Simulation summary

At the r²SCAN+D3(BJ)-ATM level, cubic NbIr3 (Pm-3m, no. 221) (+3% uniaxial strain along [110], other dimensions held) shows a DOS within ~0.2 eV of EF of 0.363 states/eV per atom, a mean magnitude of the group velocity on the Fermi surface of 6.353 10⁵ m/s, an E(ε) − E(0) of 25.37 meV/atom and a uniaxial stress (+ tensile, − compressive) of 17.45 GPa. At the PBEsol+D3(BJ) level, tetragonal KCuCl2 (I-42d, no. 122) (-1.5% biaxial strain in the (001) plane) shows a calculated Eg (direct) of 1.105 eV. According to r²SCANh+SOC, GaPO4 (F-43m) has a calculated band gap Eg of 6.2 eV. When GaPO4 (P3121) is measured, the band gap is 7.1 eV. According to HSE06, Fe2Co3Ge (P-3m1) (-1% uniaxial strain along [0001]) has a calculated band gap Eg of 0.0 eV. According to optB88-vdW, tetragonal Mg2Sc2Pd (I4/mmm, no. 139) has a volume of 21 Å³ per atom. According to PET-OMat-S (machine-learned potential), tetragonal NbAu3 (P4/mmm, no. 123) has a volume of 18 Å³ per atom. According to CHGNet 0.3.0 (machine-learned potential), FeP (I41md) has a volume of 11 Å³ per atom. Experimentally, FeP (Pna21) has a volume of 11.65 Å³/atom (diffraction). According to PBEsol, cubic RbPN2 (Fd-3m, no. 227) has a Hill shear modulus of 115.2 GPa, a Hill-averaged Young's modulus of 283.6 GPa, a C11 of 266.4 GPa, a C12 of 129.7 GPa and a C44 of 163.5 GPa. According to PBEsol, tetragonal La2Cu (I4/mcm, no. 140) has a (ρλ)_ab of 13.42 10⁻¹⁶ Ω m², a Poisson's ratio νH in the Hill approximation of 0.437, a polycrystalline longitudinal sound velocity of 2.547 km/s, an aggregate shear-wave velocity VS of 0.853 km/s and a Debye temperature from elastic constants of 96.87 K. According to LDA, ZrMoSe4 (C2/m) (remark: doubtful: it includes the strain energy of another functional's geometry) has a formation energy from the elements of -0.8 eV/atom. At the PBEsol level, Sn2Ge3SeTe4 (Imm2) shows a lowest optical-branch frequency at the BZ center (negative for an imaginary mode) of -41.60 cm^-1. According to PBEsol, monoclinic YSeO3F (P21/m, no. 11) (+1.5% uniaxial strain along [100]) has a calculated Eg (direct) of 4.010 eV. According to r²SCAN+rVV10, rhombohedral In4GaAs3Sb2 (R3m, no. 160) (+1.5% biaxial strain in the (11-20) plane, other dimensions held) has an E(ε) − E(0) of 5.013 meV/atom and a half-trace of the in-plane stress tensor (compression negative) of 1.776 GPa. At the mTASK level, rhombohedral InGa2BP4 (R3m, no. 160) (+1% biaxial strain in the (0001) plane, other dimensions held) shows a calculated Eg (direct) of 0.757 eV. According to r2SCAN, monoclinic Ga2AlInAs3Sb (Cm, no. 8) (+2% biaxial strain in the (100) plane, other dimensions held) has an E(ε) − E(0) of 9.726 meV/atom and a half-trace of the in-plane stress tensor (compression negative) of 2.903 GPa. According to PBEsol, cubic HfNiCuIn (F-43m, no. 216) (-1% biaxial strain in the (001) plane) has a DOS within ~0.2 eV of EF of 0.421 states/eV per atom, a mean magnitude of the group velocity on the Fermi surface of 4.325 10⁵ m/s, an E(ε) − E(0) of 1.137 meV/atom and a half-trace of the in-plane stress tensor (compression negative) of -1.357 GPa. According to HSE06, cubic TiIn6 (Fm-3m, no. 225) has a B0 of 57 GPa. According to rVV10, HfTiSe3Te (P3m1) has a formation energy from the elements of -1.0 eV/atom. According to PET-MAD-S 1.6 (machine-learned potential), Na2LiRhH6 (P-3m1) (-1.6% biaxial strain in the (0001) plane) has a lowest optical-branch frequency at the BZ center (negative for an imaginary mode) of 135.8 cm^-1. According to r2SCAN, monoclinic BeCuAlSe3 (Cm, no. 8) (remark: without LO-TO splitting) has a highest-frequency Γ mode without LO–TO splitting of 513 cm^-1. At the PET-OMAD-S (machine-learned potential) level, trigonal CsTl2I3 (P-3m1, no. 164) shows a C44 of 11.42 GPa, a Poisson's ratio νH in the Hill approximation of 0.334, a polycrystalline longitudinal sound velocity of 1.949 km/s, an aggregate shear-wave velocity VS of 0.973 km/s and a Debye temperature from elastic constants of 91.42 K. At the BLYP level, MgLaCu2Ge2 (P-3m1) shows a volume of 20 Å³ per atom. According to r2SCAN, rhombohedral La2AgC (R-3m, no. 166) (on the lattice of Y2AgC) has a calculated band gap Eg of 0.0 eV. At the rev-vdW-DF2 level, rhombohedral WTe2 (tungsten ditelluride) (R3m, no. 160) shows a volume of 26 Å³ per atom.